PET-OMat-S+D3(BJ) (machine-learned potential) predicts that Cs3KAg2P2 (Pm) has a formation energy from the elements of -0.30 eV/atom.
PBEsol predicts that Ga$_{5}$B$_{3}$P$_{8}$ (#160) (using the Ga$_{5}$B$_{3}$As$_{8}$ cell parameters) has a theoretical band gap of 0.64 eV.
SevenNet-l3i5 (machine-learned potential) gives NiSi (P4/nmm) a formation energy from the elements of -0.46 eV/atom. In the lab, NiSi (Pnma) shows a formation enthalpy of -86.3 kJ/mol, or -0.447 eV/atom.
HSE06 predicts that Zr2Ni2GaSb (I-42d) has a theoretical band gap of 0.71 eV.
HSE06 gives Al2GaB2P5 (Cm) (+1.5% uniaxial strain along [010]) a lowest optical phonon frequency at Γ (imaginary shown as negative) of 110.7 1/cm.
PBEsol gives HfSb2 (P4/nmm) an electronic DOS in a window of about ±0.2 eV centered on the Fermi energy of 0.378 states/eV per atom, a ħω_p (directional average) of 4.330 eV, a ħω_p,ab of 5.019 eV, a Drude plasma frequency for light polarized along c of 2.423 eV, a direction-averaged ρλ of 17.87 10⁻¹⁶ Ω m² and a basal-plane ρλ of 13.71 10⁻¹⁶ Ω m².
PBEsol predicts that Ga$_{3}$InAu$_{4}$Hf$_{4}$ (#215) has a theoretical band gap of 0.51 eV.
PBEsol gives Pt$_{2}$Mo$_{2}$Ti$_{3}$Hf (#107) (+2.4% biaxial strain parallel to (110), zero out-of-plane strain) an electronic DOS in a window of about ±0.2 eV centered on the Fermi energy of 0.674 states/eV per atom, a strain energy per atom of 23.21 meV/atom and a ⟨σ$_{∥}$⟩ (tension positive) of 9.260 GPa.